IrCo5Al6 in Cmmm / BEEF-vdW / density of states within about 0.4 eV of the Fermi energy 0.476 states/eV per atom
Nb5Te4 in I4/m / r²SCAN / average volume per atom 22.1 Å3/atom; vs expt.: volume 21.63 Å³/atom (diffraction)
TiSSe in I212121, +2% uniaxial strain along [010] / r²SCAN / effective mass of electrons 1.25 m₀
ScBiRu2O6 in C2/m / r²SCAN / density of states within about 0.2 eV of the Fermi energy 0.535 states/eV per atom